[r2SCAN+rVV10] In₂SrS₄ (space group Cccm): slope of Eg versus pressure = 30.1 meV/GPa, calculated V(dE_g/dV) = -1.13 eV, calculated hydrostatic deformation potential of the lowest direct gap (dE/d ln V) = -1.30 eV, K = 37.6 GPa
[r2SCAN+U+rVV10] Tl2Fe2Cl7 (space group Cm): slope of Eg versus pressure = -136 meV/GPa, calculated V(dE_g/dV) = 1.01 eV, calculated hydrostatic deformation potential of the lowest direct gap (dE/d ln V) = 0.28 eV, relative change in magnetic moment per unit volumetric strain, (dM/M)/(dV/V) = 0.03, K = 7.4 GPa
[DFT-r2SCAN] 14H-SiC: slope of Eg versus pressure = -0.6 meV/GPa, calculated V(dE_g/dV) = 0.14 eV, calculated hydrostatic deformation potential of the lowest direct gap (dE/d ln V) = -0.08 eV, K = 228 GPa [experimental value: SiC (3C, F-43m): pressure slope of the gap = -3.4 meV/GPa (indirect gap, linear coefficient, optical absorption); SiC (phase not stated): bulk modulus = 210 GPa (polycrystal, 298 K)]
[DFT-r2SCAN] Al₂ScCON (space group R-3m): slope of Eg versus pressure = 14.1 meV/GPa, calculated V(dE_g/dV) = -2.69 eV, calculated hydrostatic deformation potential of the lowest direct gap (dE/d ln V) = -4.05 eV, K = 191 GPa
[DFT-r2SCAN] Na3Mg2SbO6 (space group C2/m): slope of Eg versus pressure = 61.7 meV/GPa, calculated V(dE_g/dV) = -6.54 eV, calculated hydrostatic deformation potential of the lowest direct gap (dE/d ln V) = -5.95 eV, K = 106 GPa
[DFT-r2SCAN] Nb₈Li₇O₂₄ (space group P1): slope of Eg versus pressure = -19.5 meV/GPa, calculated V(dE_g/dV) = 2.10 eV, K = 108 GPa
[r2SCAN+rVV10] Ba(OH)₂·3H₂O (space group Pnma): slope of Eg versus pressure = 127 meV/GPa, calculated V(dE_g/dV) = -4.80 eV, calculated hydrostatic deformation potential of the lowest direct gap (dE/d ln V) = -4.80 eV, K = 37.8 GPa
[r2SCAN+rVV10] RuC₆O₆B₂F₈ (space group I4/m): slope of Eg versus pressure = 35.1 meV/GPa, calculated V(dE_g/dV) = -0.64 eV, calculated hydrostatic deformation potential of the lowest direct gap (dE/d ln V) = -0.65 eV, K = 18.1 GPa
[r2SCAN+U] MoSc₂MgO₆ (space group P1): slope of Eg versus pressure = -3.8 meV/GPa, calculated V(dE_g/dV) = 0.65 eV, calculated hydrostatic deformation potential of the lowest direct gap (dE/d ln V) = 0.70 eV, relative change in magnetic moment per unit volumetric strain, (dM/M)/(dV/V) = 0.16, K = 173 GPa
[r2SCAN+rVV10] NO₃Br (space group P2₁2₁2₁): slope of Eg versus pressure = 17.9 meV/GPa, calculated V(dE_g/dV) = -0.24 eV, calculated hydrostatic deformation potential of the lowest direct gap (dE/d ln V) = -0.44 eV, K = 13.5 GPa
[DFT-r2SCAN] InBiTeO₆ (space group P-31c): slope of Eg versus pressure = 15.5 meV/GPa, calculated V(dE_g/dV) = -2.03 eV, calculated hydrostatic deformation potential of the lowest direct gap (dE/d ln V) = -1.63 eV, K = 131 GPa
[r2SCAN+rVV10] GdLiTe₂ (space group R-3m): slope of Eg versus pressure = -117 meV/GPa, calculated V(dE_g/dV) = 4.17 eV, calculated hydrostatic deformation potential of the lowest direct gap (dE/d ln V) = 2.04 eV, relative change in magnetic moment per unit volumetric strain, (dM/M)/(dV/V) = 0.01, K = 35.6 GPa
[r2SCAN+rVV10] C₁₂H₂₄AgI₃S₆ (space group C2/m): slope of Eg versus pressure = -11.2 meV/GPa, calculated V(dE_g/dV) = 0.13 eV, calculated hydrostatic deformation potential of the lowest direct gap (dE/d ln V) = 0.06 eV, K = 11.9 GPa
[r2SCAN+U] V₂CrO₄ (space group I4₁/a): slope of Eg versus pressure = -3.7 meV/GPa, calculated V(dE_g/dV) = 0.53 eV, calculated hydrostatic deformation potential of the lowest direct gap (dE/d ln V) = 0.11 eV, relative change in magnetic moment per unit volumetric strain, (dM/M)/(dV/V) = 0.06, K = 143 GPa
[r2SCAN+rVV10] NiS₂C₂N₂ (space group C2/m): slope of Eg versus pressure = -27.0 meV/GPa, calculated V(dE_g/dV) = 0.63 eV, calculated hydrostatic deformation potential of the lowest direct gap (dE/d ln V) = 0.44 eV, relative change in magnetic moment per unit volumetric strain, (dM/M)/(dV/V) = 0.04, K = 23.5 GPa [experimental value: bulk modulus = 15.6 GPa (295 K, neutron powder diffraction to 6.7 kbar)]
[r2SCAN+rVV10] PbCa₃I₈ (space group R-3m): slope of Eg versus pressure = -85.3 meV/GPa, calculated V(dE_g/dV) = 1.16 eV, calculated hydrostatic deformation potential of the lowest direct gap (dE/d ln V) = 0.69 eV, K = 13.6 GPa
[r2SCAN+rVV10] C₁₅H₂₂O (space group P2₁): slope of Eg versus pressure = 2.0 meV/GPa, calculated V(dE_g/dV) = -0.02 eV, calculated hydrostatic deformation potential of the lowest direct gap (dE/d ln V) = -0.11 eV, K = 11.7 GPa
[r2SCAN+rVV10] SnPtSe₄ (space group P2/m): slope of Eg versus pressure = -247 meV/GPa, calculated V(dE_g/dV) = 6.67 eV, calculated hydrostatic deformation potential of the lowest direct gap (dE/d ln V) = 7.44 eV, K = 27.0 GPa
[r2SCAN+rVV10] ordered InTe₀.₇₅Se₀.₂₅ (space group Pmn2₁): slope of Eg versus pressure = -1120 meV/GPa, calculated V(dE_g/dV) = 9.41 eV, calculated hydrostatic deformation potential of the lowest direct gap (dE/d ln V) = 10.4 eV, K = 8.4 GPa
[r2SCAN+rVV10] Ag₃Dy₂CsTe₅ (space group Cmcm) (remark: 4f levels left out): slope of Eg versus pressure = -75.1 meV/GPa, calculated V(dE_g/dV) = 2.91 eV, calculated hydrostatic deformation potential of the lowest direct gap (dE/d ln V) = 2.27 eV, K = 38.8 GPa
[DFT-r2SCAN] olivine-type MgCaGeO₄: slope of Eg versus pressure = 33.1 meV/GPa, calculated V(dE_g/dV) = -3.43 eV, calculated hydrostatic deformation potential of the lowest direct gap (dE/d ln V) = -3.18 eV, K = 104 GPa
[DFT-r2SCAN] Al₂Pb₂Si₂O₉ (space group Pbcn): slope of Eg versus pressure = -57.0 meV/GPa, calculated V(dE_g/dV) = 5.89 eV, calculated hydrostatic deformation potential of the lowest direct gap (dE/d ln V) = 6.13 eV, K = 103 GPa
[DFT-r2SCAN] MgCs₂H₄ (space group I4/mmm): slope of Eg versus pressure = 115 meV/GPa, calculated V(dE_g/dV) = -1.93 eV, calculated hydrostatic deformation potential of the lowest direct gap (dE/d ln V) = -0.26 eV, K = 16.8 GPa
[DFT-r2SCAN] BaZn(SeO4)2 (space group R-3): slope of Eg versus pressure = 20.9 meV/GPa, calculated V(dE_g/dV) = -1.08 eV, calculated hydrostatic deformation potential of the lowest direct gap (dE/d ln V) = -1.32 eV, K = 51.5 GPa
[r2SCAN+rVV10] C₁₀H₁₆MnO₉S (space group P2₁): slope of Eg versus pressure = -122 meV/GPa, calculated V(dE_g/dV) = 2.48 eV, calculated hydrostatic deformation potential of the lowest direct gap (dE/d ln V) = 2.42 eV, relative change in magnetic moment per unit volumetric strain, (dM/M)/(dV/V) = 0.00, K = 20.4 GPa
[r2SCAN+U] Co₃Cs₄F₁₀ (space group P-1): slope of Eg versus pressure = -46.9 meV/GPa, calculated V(dE_g/dV) = 1.77 eV, calculated hydrostatic deformation potential of the lowest direct gap (dE/d ln V) = 1.74 eV, relative change in magnetic moment per unit volumetric strain, (dM/M)/(dV/V) = 0.01, K = 37.8 GPa
[r2SCAN+rVV10] In₂CdGeAs₄ (space group I-42m): slope of Eg versus pressure = 89.3 meV/GPa, calculated V(dE_g/dV) = -5.51 eV, calculated hydrostatic deformation potential of the lowest direct gap (dE/d ln V) = -5.51 eV, K = 61.7 GPa
[DFT-r2SCAN] PdYF₆ (space group P-1): slope of Eg versus pressure = 31.3 meV/GPa, calculated V(dE_g/dV) = -0.44 eV, calculated hydrostatic deformation potential of the lowest direct gap (dE/d ln V) = -0.38 eV, relative change in magnetic moment per unit volumetric strain, (dM/M)/(dV/V) = -0.03, K = 14.2 GPa
[r2SCAN+U] MoGaBa₂O₆ (space group I4/mmm): slope of Eg versus pressure = -10.7 meV/GPa, calculated V(dE_g/dV) = 1.74 eV, calculated hydrostatic deformation potential of the lowest direct gap (dE/d ln V) = 1.77 eV, relative change in magnetic moment per unit volumetric strain, (dM/M)/(dV/V) = 0.38, K = 163 GPa
[r2SCAN+U] Sr4MnTiO8 (space group Cmmm): slope of Eg versus pressure = 46.5 meV/GPa, calculated V(dE_g/dV) = -6.45 eV, calculated hydrostatic deformation potential of the lowest direct gap (dE/d ln V) = -6.46 eV, relative change in magnetic moment per unit volumetric strain, (dM/M)/(dV/V) = 0.39, K = 139 GPa
[DFT-r2SCAN] GdSr₂SbO₆ (space group P2₁/c): slope of Eg versus pressure = 50.8 meV/GPa, calculated V(dE_g/dV) = -7.20 eV, calculated hydrostatic deformation potential of the lowest direct gap (dE/d ln V) = -9.49 eV, relative change in magnetic moment per unit volumetric strain, (dM/M)/(dV/V) = 0.02, K = 142 GPa
[DFT-r2SCAN] thortveitite-type Ca2As2O7 (space group C2/m): slope of Eg versus pressure = 50.8 meV/GPa, calculated V(dE_g/dV) = -4.43 eV, calculated hydrostatic deformation potential of the lowest direct gap (dE/d ln V) = -4.35 eV, K = 87.3 GPa